r2SCAN gives monoclinic Bi2PdHfO6 (P21/c) a mass density of 9.39 g/cm^3, a signed distance to the hull of all other phases (positive above) of 16 meV atom⁻¹ and an atomization energy per atom of 5.10 eV per atom.

r2SCAN predicts that trigonal Ta3CN (P3m1) has a mass density of 14.90 g/cm^3, a signed distance to the hull of all other phases (positive above) of 170 meV atom⁻¹, an atomization energy per atom of 8.05 eV per atom and a D(E_F) of 0.34 per eV per atom.

r2SCAN predicts that triclinic BaSnSb2S6 (P-1) has a computed direct gap E_g^dir of 1.57 eV.

r2SCAN+U+rVV10 predicts that monoclinic YVI5 (C2/m) (remark: the magnetic order is undecided) has a net magnetization of 0.4 μB per atom.

r2SCAN+rVV10 predicts that Ti2VMoTe5 (P-1) has a net magnetization of 0.1 μB per atom.

HSE06+D3 predicts that triclinic Al2O2(CO3) (P-1) has a computed direct gap E_g^dir of 6.94 eV and a mass density of 2.96 g/cm^3.

r2SCAN gives trigonal FeGaN2 (P3m1) an energy gain of the lowest magnetic state found (collinear or noncollinear) over the trial's own order of 37.4 meV per magnetic atom, an energy gain of noncollinear order at fixed geometry of 53.2 meV per magnetic atom, an angle between the closest noncollinear magnetic moments of 120 degrees, a noncollinear stabilization energy relative to the most stable collinear configuration of 37.4 meV per magnetic atom, an energy gain of noncoplanar order over the lowest coplanar or collinear state of 0.0 meV per magnetic atom and a stabilisation of the most favourable collinear or non-collinear magnetic structure with respect to FM of 580 meV per magnetic atom.

r2SCAN gives cubic Ti3Zn2N (P4132) a mean atomic volume of 13 A^3/atom.

r2SCAN+rVV10 predicts that monoclinic Au3SbSe4 (P21/m) has a mean atomic volume of 24 A^3/atom.

r2SCAN+U gives hexagonal Fe2O3 (ferric oxide) (P63/mmc) a mean atomic volume of 11 A^3/atom. When Fe2O3 (R-3c) is measured, the volume is 10.06 Å³/atom (diffraction).

PBEsol+DMFT at 600 K with U = 6.6 eV, J = 0.88 eV and a fixed double counting, paramagnetic predicts that Ni4Pd (I4/m) (u: 6.6, j: 0.88, double counting: fixed, bands: pbesol, kelvin: 600) has a computed paramagnetic-phase band gap from dynamical mean-field theory of 0.0 eV, a correlation-induced mass enhancement calculated with DMFT of 1.93, a DMFT Sommerfeld coefficient C_el/T per formula unit of 89.6 mJ/(mol K²), a largest long-lived local moment along one axis in paramagnetic DMFT of 0.34 μ_B and a largest single-axis instantaneous local moment from dynamical mean-field theory of 1.04 μ_B.

r2SCAN predicts that hexagonal CuMoO3 (P-6m2) has a formation energy from the elements of -1.4 eV per atom.

r2SCAN+rVV10 predicts that ZrTaV2Se6 (P-3c1) has a formation energy from the elements of -1.2 eV per atom.

r2SCAN gives SrHf2CoP4 (P63mc) a net magnetization of 0.0 μB per atom.

r2SCAN gives HfFe4Al8 (I4/mmm) a highest magnetic moment on any atom of 1.85 μ_B, a μ_0M_s of 0.40 T, a magnitude of the spin polarization at the Fermi level of 12 % and an energetic preference for ferromagnetism over the lowest-lying alternative ordering of 8 meV per magnetic atom.

r2SCAN gives monoclinic Hf2GeO6 (P21/c) (non-spin-polarized) a formation energy from the elements of -3.1 eV per atom.

G0W0 from r2SCAN gives triclinic PbFe2O4 (P1) (start: r²SCAN) a QP gap E_g from r2SCAN-based G0W0 of 3.69 eV, a smallest same-spin direct gap from G0W0 on top of r²SCAN of 3.69 eV, a CBM spin splitting (G0W0, r²SCAN starting point) of 0.07 eV and a spin splitting ΔE_VBM (G₀W₀/r²SCAN) of 0.00 eV.

r2SCAN+DMFT at 600 K with a fixed double counting gives orthorhombic CoZn (C2221) a relative DMFT spectral weight of the magnetic ions at the poorer gap edge (taken as 0 for no gap or a gap set by a wide band) of 0.00 %.

r2SCAN+rVV10 gives trigonal SnC (tin carbide) (P-3m1) a mass density of 4.68 g/cm^3, a signed distance to the hull of all other phases (positive above) of 52 meV atom⁻¹, an atomization energy per atom of 5.54 eV per atom and a D(E_F) of 0.06 per eV per atom.

r2SCAN predicts that hexagonal Ta4MnC3 (P63/mmc) has a mean atomic volume of 13 A^3/atom.

r2SCAN predicts that the cubic La3Fe4Sn13 (100) surface (Pm-3n) has a γ_surf of 0.7 J m⁻².

r2SCAN predicts that triclinic CaAg2WS4 (P-1) has a mass density of 5.67 g/cm^3, a signed distance to the hull of all other phases (positive above) of 44 meV atom⁻¹ and an atomization energy per atom of 4.41 eV per atom.

r2SCAN+rVV10 gives orthorhombic BaSr3Si2 (Pmn21) a shear elastic modulus of 19 GPa and a Young's modulus of elasticity of 47 GPa.

r2SCAN predicts that GdInO2 (P4/nmm) has a formation energy from the elements of -2.4 eV per atom.

r2SCAN predicts that monoclinic LaAlTcO5 (C2/c) has a net magnetization of 0.0 μB per atom.

r2SCAN+U gives the rhombohedral Ni2InRuO6 (10-14) surface (R3) (remark: may be polar) a γ_surf of 1.4 J m⁻².

r2SCAN predicts that orthorhombic La2YRhO6 (Pmc21) has a mean atomic volume of 14 A^3/atom.

r2SCAN+rVV10 gives tetragonal FeP3N6 (P42/nmc) a mass density of 3.65 g/cm^3, a signed distance to the hull of all other phases (positive above) of -25 meV atom⁻¹ and an atomization energy per atom of 4.87 eV per atom.

r2SCAN gives orthorhombic HfRu5Cu2 (Pma2) (remark: the magnetic order is undecided) a highest magnetic moment on any atom of 0.21 μ_B, a μ_0M_s of 0.00 T, a magnitude of the spin polarization at the Fermi level of 0.00 % and an energetic preference for ferromagnetism over the lowest-lying alternative ordering of 1 meV per magnetic atom.

r2SCAN gives the trigonal Au3Ga5Al (0001) surface (P3m1) a γ_surf of 0.8 J m⁻².

the RPA on the spins' coupling (on r2SCAN+U's orbitals) predicts that rhombohedral Ni6O5(OH)2 (R-3m) has an E_AFM − E_FM (RPA) of -93 meV per magnetic atom.

r2SCAN+rVV10 predicts that orthorhombic ZnMnCrTe3 (Imm2) has a mass density of 5.20 g/cm^3, a signed distance to the hull of all other phases (positive above) of 124 meV atom⁻¹, an atomization energy per atom of 3.11 eV per atom and a D(E_F) of 0.23 per eV per atom.